r²SCAN gives monoclinic ScGeNbO6 (space group P21/c) a cell volume per atom of 11 Å^3/atom.
r²SCAN+DMFT at 600 K with a fixed double counting, paramagnetic gives tetragonal Cr8Th3LaSi8 (space group P4/mmm) (double counting: fixed, bands: r2scan, kelvin: 600) a PM-state E_gap (DMFT) of 0.0 eV, a long-time local moment from DMFT of 2.40 μ_B and a DMFT instantaneous local magnetic moment of 3 μ_B.
r²SCAN+rVV10 predicts that FeBSe3 (space group Pnma) has a theoretical energy band gap of 0.9 eV.
Experiment gives MnO (cubic, Fm-3m) a Young's modulus of 173 GPa (polycrystal, 293 K, isotropic average from single-crystal data). Experiment gives MnO (manganosite, Fm-3m) a shear modulus of 68.7 GPa (single crystal, 298 K, Hill average from single-crystal moduli). r²SCAN gives monoclinic manganese(II) oxide (MnO) (space group C2/c) a shear modulus G of 27 GPa and a Young's modulus E of 76 GPa.
r²SCAN+U predicts that the (112) surface of Mn4Al2B4O12Te (space group I-42m) has a specific surface energy of 1.1 J m⁻².
r²SCAN predicts that monoclinic VLiTe2 (space group C2/m) has a ΔEf of -0.8 eV per atom.
r²SCAN+rVV10 gives triclinic MoTaRhO7 (space group P1) (spin polarisation off) a cell volume per atom of 11 Å^3/atom.
r²SCAN predicts that tetragonal WTiC2 (space group P4/mmm) has a crystallographic density Dx of 10.45 g/cc, a cohesive energy of 7.45 eV per atom and a density of states at the Fermi level of 0.363 per eV per atom.
Measurements on V3O5 (C2/c) find a volume of 10.17 Å³/atom (diffraction). r²SCAN+U predicts that orthorhombic trivanadium pentoxide (V3O5) (space group Cmc21) has a cell volume per atom of 11 Å^3/atom.
r²SCAN+rVV10 gives orthorhombic Ta2ZrO7 (space group Pnma) a ΔEf of -3.3 eV per atom.
r²SCAN gives Ta2MoC2 (space group P4/nmm) a cell volume per atom of 12 Å^3/atom.
r²SCAN predicts that the (111) surface of YMgCu4 (space group F-43m) has a specific surface energy of 1.5 J m⁻².